DFT results

Formula & Space group & Case & expt. & Method & Remark & Result \\
\hline
hexagonal Ti$_{6}$GaSi & P$\bar{6}$m2, hexagonal & As on the Si site, 1/6 substitution & - & HSE06 & - & near-Fermi-level density of states (DOS, window half-width ≈ 0.4 eV) 0.556 states/eV per atom \\
1T-niobium diselenide & P$\bar{3}$m1, trigonal & Zn on the Nb site, 1/9 substitution & - & HSE06 & doubtful: it includes the strain energy of another functional's geometry & energy of substitution 2.3 eV \\
TiSn2Pt2Se10 & P3m1 & neutral Sn vacancy (site 1 of 2), 45-atom cell & - & rVV10 & - & computed energy gap between occupied and unoccupied states 0.000 eV \\
rhombohedral Pt$_{2}$Cu (10$\bar{1}$1) surface & R$\bar{3}$m, rhombohedral & 11.6 Å thick & - & PET-OMAD-S (machine-learned potential) & - & surface energy 1.6 J/m2 \\
LiScAuAl & F-43m & Lu substituting for Sc, 1 in 8 & - & optPBE-vdW & - & energy of substitution 0.2 eV \\
BaAu2GaSi & P4/nmm & neutral Ga vacancy, 30-atom cell, from the pure elements & - & vdW-DF-cx & doubtful: it includes the strain energy of another functional's geometry & formation enthalpy 1.4 eV \\
monoclinic Sr$_{3}$Au$_{2}$Sn$_{2}$ (001) surface & C2/m, monoclinic & 7.6 Å thick & - & HSE06 & - & computed energy band gap 0.0 eV \\
orthorhombic Zr$_{3}$Ni$_{4}$Si$_{4}$ & Immm, orthorhombic & - & - & SG4 & - & near-Fermi-level density of states (DOS, window half-width ≈ 0.4 eV) 0.416 states/eV per atom \\
NiAs-type BaO & P63/mmc & - & - & rigid-ion Morse (force field) & - & V/N 21 Å^3/atom \\
monoclinic Cd$_{5}$Hg$_{3}$Se$_{4}$Te$_{4}$ & Pm, monoclinic & Ga on the Hg site (site 1 of 3), 1/6 substitution & - & PBEsol & - & energy of substitution 0.0 eV \\
monoclinic Rb$_{2}$Na$_{2}$ThO$_{4}$ & C2/m, monoclinic & Pb on the Na site, 1/6 substitution & - & HSE06 & doubtful: it includes the strain energy of another functional's geometry & energy of substitution 1.6 eV \\
tetragonal AgCu$_{2}$Al & P4mm, tetragonal & neutral Cu monovacancy (8-fold site), 32-atom cell, chemical potentials of the pure elements & - & r²SCAN & - & formation enthalpy 0.8 eV \\
trigonal Zr$_{3}$CoPtNiAl$_{3}$ & P3, trigonal & neutral Zr antisite on the Al site, 27-atom supercell & - & HSE06 & - & near-Fermi-level density of states (DOS, window half-width ≈ 0.4 eV) 0.348 states/eV per atom \\
Ni3Cu & Imm2 & (100) surface, 4.9 Å film & - & PBEsol & - & vacuum work function 4.6 eV \\
monoclinic MgIn$_{2}$ (001) surface & C2/c, monoclinic & 13.7 Å thick & - & vdW-DF3-opt2 & - & near-Fermi-level density of states (DOS, window half-width ≈ 0.2 eV) 0.416 states/eV per atom \\
orthorhombic AgCNS & - & Fe on the Ag site, 1/8 substitution & AgCNS (C2/c): band gap 3.4 eV (powder, nanostructure, diffuse reflectance) & DD-r2SCANH & - & computed maximum gap around the Fermi energy 3.216 eV; computed energy gap between occupied and unoccupied states 3.216 eV; total magnetization of the cell 3 Bohr magnetons; maximum site-projected spin moment 2.562 Bohr magnetons \\
hexagonal zinc telluride & P6$_{4}$22, hexagonal & Si on the Zn site, dopant: Si, 3.7% & - & PBEsol & - & computed energy gap between occupied and unoccupied states 0.149 eV \\
monoclinic lanthanum orthoantimonate & C2/c, monoclinic & - & - & SevenNet-0+D3(BJ) (machine-learned potential) & - & V/N 14 Å^3/atom \\
tetragonal YHfGe & P4/nmm, tetragonal & neutral Y antisite on the Hf site, 24-atom cell, chemical potentials of the pure elements & - & r²SCAN & - & formation enthalpy 0.5 eV \\
AgCu2Al4 & R-3m & neutral Cu vacancy, 28-atom cell & - & LDA & - & near-Fermi-level density of states (DOS, window half-width ≈ 0.4 eV) 0.304 states/eV per atom \\
ZrIBr2 & Amm2 & neutral Br vacancy (site 1 of 3), 32-atom cell, from the pure elements & - & rVV10 & - & formation enthalpy 3.8 eV \\
rhombohedral Cd$_{5}$Zn$_{3}$S$_{6}$Te$_{2}$ & R3m, rhombohedral & - & - & PBEsol0 & - & computed maximum gap around the Fermi energy 0.922 eV; computed energy gap between occupied and unoccupied states 0.922 eV \\
monoclinic NaAlSe$_{2}$ & C2/m, monoclinic & neutral Na antisite on the Al site, 48-atom supercell & - & r²SCAN & - & average outward displacement of the defect's nearest neighbors 0.380 Å; greatest distance moved by any host atom 1.372 Å \\
tetragonal TiCo$_{8}$ (110) surface & I4/mmm, tetragonal & 10.5 Å thick & - & r²SCAN & doubtful & nearest-neighbor distance averaged over all atoms 2.447 Å; geometric slab thickness excluding atomic radii 8.958 Å; minimum interatomic distance 2.402 Å \\